DFT results

We ran DFT-r2SCAN on Ga₂Co₁₅Ce₂ (R3̄m, rhombohedral) and found that its maximum on-site magnetic moment is 1.84 μB, its μ_0M is 1.04 T and its magnitude of the spin polarisation of the Fermi-level density of states is 55 %.
When Mn₂CuF₆ (P2₁/c, monoclinic) is calculated with r²SCAN+U (remark: the magnetic order is undecided), the maximum on-site magnetic moment is 4.16 μB, the μ_0M is 0.00 T and the energy advantage of parallel spin alignment over the best alternative arrangement is -54 meV per magnetic atom.
When Ruddlesden–Popper Co₂Sr₃O₅Cl₂ is calculated with r²SCAN+U+rVV10, the maximum on-site magnetic moment is 2.01 μB and the μ_0M is 0.26 T.
When Ni3Al2F15 (Cm) is calculated with r²SCAN+U (remark: the magnetic order is undecided), the maximum on-site magnetic moment is 2.28 μB, the μ_0M is 0.05 T and the energy advantage of parallel spin alignment over the best alternative arrangement is -1 meV per magnetic atom.
We ran DFT-r2SCAN on GaBe₂Ti (Fm3̄m, cubic) and found that its maximum on-site magnetic moment is 0.68 μB, its μ_0M is 0.00 T, its magnitude of the spin polarisation of the Fermi-level density of states is 0.0 % and its energy advantage of parallel spin alignment over the best alternative arrangement is -31 meV per magnetic atom.
We ran DFT-r2SCAN on NpBe₄N₄ (I4/m, tetragonal) and found that its maximum on-site magnetic moment is 2.68 μB, its μ_0M is 0.46 T, its magnitude of the spin polarisation of the Fermi-level density of states is 100 % and its energy advantage of parallel spin alignment over the best alternative arrangement is 1 meV per magnetic atom.
We ran DFT-PBE on O3-lithium chromium oxide and found that its maximum on-site magnetic moment is 2.27 μB, its μ_0M is 0.00 T and its energy advantage of parallel spin alignment over the best alternative arrangement is -116 meV per magnetic atom. When it is measured, the ordered moment is 2.68 μB (for Cr, give or take 0.13).
When Pb₂Ni₃S₂ (I2₁3, cubic) is calculated with DFT-r2SCAN (remark: the magnetic order is undecided), the maximum on-site magnetic moment is 0.08 μB, the μ_0M is 0.02 T, the magnitude of the spin polarisation of the Fermi-level density of states is 17 % and the energy advantage of parallel spin alignment over the best alternative arrangement is 0.1 meV per magnetic atom.
When Ga₅CoGd (P4/mmm, tetragonal) is calculated with DFT-r2SCAN, the maximum on-site magnetic moment is 7.08 μB, the μ_0M is 0.00 T, the magnitude of the spin polarisation of the Fermi-level density of states is 0.0 % and the energy advantage of parallel spin alignment over the best alternative arrangement is -21 meV per magnetic atom.
When V₂NaO₄ (C2/c, monoclinic) is calculated with r²SCAN+U (remark: the magnetic order is undecided), the maximum on-site magnetic moment is 1.17 μB, the μ_0M is 0.42 T and the energy advantage of parallel spin alignment over the best alternative arrangement is 0.0 meV per magnetic atom.
We ran DFT-PBE on CrMnKCl₆ (P312, trigonal) and found that its maximum on-site magnetic moment is 4.35 μB, its μ_0M is 0.09 T and its energy advantage of parallel spin alignment over the best alternative arrangement is -3.9 meV per magnetic atom.
When VHgF₆ (P1̄, triclinic) is calculated with r²SCAN+U, the maximum on-site magnetic moment is 0.77 μB, the μ_0M is 0.00 T and the energy advantage of parallel spin alignment over the best alternative arrangement is 0.0 meV per magnetic atom.
We ran r²SCAN+U on MnCs₂Br₅ (P4/mmm, tetragonal) and found that its maximum on-site magnetic moment is 4.01 μB, its μ_0M is 0.00 T and its energy advantage of parallel spin alignment over the best alternative arrangement is -32 meV per magnetic atom.
We ran r²SCAN+U on Fe₃Co₂K₅O₁₀ (I4̄2d, tetragonal) and found that its maximum on-site magnetic moment is 3.67 μB, its μ_0M is 0.00 T and its energy advantage of parallel spin alignment over the best alternative arrangement is -310 meV per magnetic atom.
We ran r²SCAN+U on LiVBO4 (Cmcm) and found that its maximum on-site magnetic moment is 0.79 μB, its μ_0M is 0.00 T and its energy advantage of parallel spin alignment over the best alternative arrangement is -9 meV per magnetic atom.
We ran DFT-r2SCAN on BiAuCs₆F (F4̄3m, cubic) and found that its maximum on-site magnetic moment is 0.04 μB, its μ_0M is 0.03 T and its energy advantage of parallel spin alignment over the best alternative arrangement is 152 meV per magnetic atom.
We ran r²SCAN+rVV10 on VN₂Cl₂ (Immm, orthorhombic) and found that its maximum on-site magnetic moment is 1.83 μB, its μ_0M is 0.00 T and its energy advantage of parallel spin alignment over the best alternative arrangement is -130.2 meV per magnetic atom.
We ran DFT-r2SCAN on AlIr₂Mn₂ (I4/mmm, tetragonal) and found that its maximum on-site magnetic moment is 3.82 μB, its μ_0M is 0.00 T, its magnitude of the spin polarisation of the Fermi-level density of states is 0.0 % and its energy advantage of parallel spin alignment over the best alternative arrangement is -346 meV per magnetic atom.
When CoGeF₈ (P2₁/c, monoclinic) is calculated with r²SCAN+U (remark: the magnetic order is undecided), the maximum on-site magnetic moment is 2.27 μB, the μ_0M is 0.00 T and the energy advantage of parallel spin alignment over the best alternative arrangement is -1 meV per magnetic atom.
We ran r²SCAN+U on Mn₂Ca₅O₇ (P1̄, triclinic) and found that its maximum on-site magnetic moment is 4.32 μB, its μ_0M is 0.00 T and its energy advantage of parallel spin alignment over the best alternative arrangement is -8 meV per magnetic atom.
When IrOsCo (P3̄m1, trigonal) is calculated with DFT-PBEsol, the maximum on-site magnetic moment is 1.62 μB, the μ_0M is 0.01 T, the magnitude of the spin polarisation of the Fermi-level density of states is 6 % and the energy advantage of parallel spin alignment over the best alternative arrangement is -30 meV per magnetic atom.
When CuCo3S4 (I-42m) is calculated with DFT-r2SCAN, the maximum on-site magnetic moment is 2.15 μB, the magnitude of the spin polarisation of the Fermi-level density of states is 82 % and the energy advantage of parallel spin alignment over the best alternative arrangement is -100 meV per magnetic atom.
We ran DFT-r2SCAN on Fe₂KO₄ (R3̄, rhombohedral) and found that its maximum on-site magnetic moment is 3.70 μB, its μ_0M is 0.10 T, its magnitude of the spin polarisation of the Fermi-level density of states is 18 % and its energy advantage of parallel spin alignment over the best alternative arrangement is -263.6 meV per magnetic atom.
When MoCr₂O₆ (P312, trigonal) is calculated with DFT-PBE, the maximum on-site magnetic moment is 2.18 μB, the μ_0M is 0.00 T and the energy advantage of parallel spin alignment over the best alternative arrangement is -30 meV per magnetic atom.